First-principles data

DFT (PBEsol) gives Cs2BiPO4 (space group C2, No. 5) a formation energy per atom of -1.42 eV per atom.
rev-vdW-DF2 predicts that ordered MoS0.5Te1.5 (space group P3m1, No. 156) (ordered P3m1 structure with 18% unlike-atom pairs) has a formation energy per atom of -0.40 eV per atom.
rVV10 gives Sn2C5Si (space group R3m, No. 160) (remark: doubtful: it includes the strain energy of another functional's geometry) a formation energy per atom of 1.08 eV per atom.
DFT (PBEsol) predicts that Mo5B2Si T2 phase has a formation energy per atom of -0.46 eV per atom.
DFT (PBE) gives ZnCd2Se2Te (space group P3m1, No. 156) a formation energy per atom of -0.58 eV per atom.
DFT (LDA) predicts that Sc2O2Se (space group I4/mmm, No. 139) has a formation energy per atom of -3.20 eV per atom.
vdW-DF-cx predicts that Li2ZnO2 (space group P21/c, No. 14) has a formation energy per atom of -1.75 eV per atom.
DFT (PBE) predicts that K3SbTe4 (space group R3c, No. 161) has a formation energy per atom of -0.66 eV per atom.
PET-MAD-S 1.6 (machine-learned potential) predicts that ordered Sn0.375Si0.125Ge0.5 (space group P3m1, No. 156) has a formation energy per atom of 0.07 eV per atom.
PW91 gives ordered Cd0.8Zn0.2O (space group R-3m, No. 166) (remark: doubtful: it includes the strain energy of another functional's geometry) a formation energy per atom of -1.14 eV per atom.
DFT (LDA) gives YPt2InP (space group P4/nmm, No. 129) (remark: doubtful: it includes the strain energy of another functional's geometry) a formation energy per atom of -0.78 eV per atom.
DFT (PBEsol) gives Zr2TaNb2N5 (space group R3m) a formation energy per atom of -1.50 eV per atom.
SevenNet-l3i5 (machine-learned potential) gives InAuO (space group P-42m, No. 111) a formation energy per atom of -0.26 eV per atom.
PET-MAD-S 1.6 (machine-learned potential) predicts that ordered InTe0.5S0.5 (space group Cm, No. 8) has a formation energy per atom of -0.53 eV per atom.
DFT (PBE) predicts that InAlAsBi (space group Pm, No. 6) has a formation energy per atom of -0.10 eV per atom.
SevenNet-0 (machine-learned potential) gives Hf2V2WMo (space group C2/m) a formation energy per atom of -0.18 eV per atom.
DFT (PBE) gives ReMo3S8 (space group P-6m2, No. 187) (remark: doubtful: it includes the strain energy of another functional's geometry) a formation energy per atom of -0.75 eV per atom.
PBE+D3 gives NaSn2As2 (space group R-3m, No. 166) (remark: doubtful: it includes the strain energy of another functional's geometry) a formation energy per atom of -0.26 eV per atom.
WC predicts that NaLiSc2Hf4O12 (space group Pm) (remark: doubtful: it includes the strain energy of another functional's geometry) has a formation energy per atom of -3.32 eV per atom.
PET-OMAD-S (machine-learned potential) predicts that Ag2CuIn (space group Pmn21, No. 31) has a formation energy per atom of 0.00 eV per atom.
DFT (PBEsol) predicts that ordered Hf0.25Zr0.5Ti0.25O2 (space group P-4m2, No. 115) has a formation energy per atom of -3.41 eV per atom.
DFT (r2SCAN) predicts that KLaHf2O6 (space group Pmm2, No. 25) (remark: doubtful: it includes the strain energy of another functional's geometry) has a formation energy per atom of -3.65 eV per atom.
PET-MAD-S 1.6 (machine-learned potential) predicts that ordered W0.5Mo0.5N (space group P3m1, No. 156) has a formation energy per atom of -0.43 eV per atom.
DFT (PBEsol) gives Mn3PtNi8 (space group C2/m) a formation energy per atom of -0.12 eV per atom.
DFT (LDA) predicts that PtSe2 (space group P63/mmc, No. 194) has a formation energy per atom of -0.02 eV per atom.
DFT (r2SCAN) gives HfTiO4 (space group R-3m) (remark: doubtful: it includes the strain energy of another functional's geometry) a formation energy per atom of -3.43 eV per atom. In the lab, HfTiO4 (orthorhombic alpha-PbO2 type, disordered, Pbcn) shows a formation enthalpy of -2034 kJ/mol, or -3.513 eV/atom (powder, 298 K, oxide-melt solution calorimetry with tabulated oxide enthalpies).
DFT (LDA) gives Cu2Te (space group Imm2) a formation energy per atom of 0.21 eV per atom. Experiment gives Cu2Te (phase not stated) a formation enthalpy of -10 kcal/mol (298 K).
DFT (PBEsol) predicts that a two-dimensional (2D) nanosheet of WTeSe has a formation energy per atom of -0.29 eV per atom.
DFT (r2SCAN) gives BeIn2P2S (space group P-6m2, No. 187) a formation energy per atom of -0.16 eV per atom.
DFT (LDA) predicts that CoNiSi (space group P3m1) (remark: doubtful: it includes the strain energy of another functional's geometry) has a formation energy per atom of -0.55 eV per atom.
DFT (PBEsol) gives Mg3Na2P2S (space group P4/mmm, No. 123) a formation energy per atom of -0.58 eV per atom.
DFT (LDA) predicts that BaAu2PAs (space group I4mm) has a formation energy per atom of -0.53 eV per atom.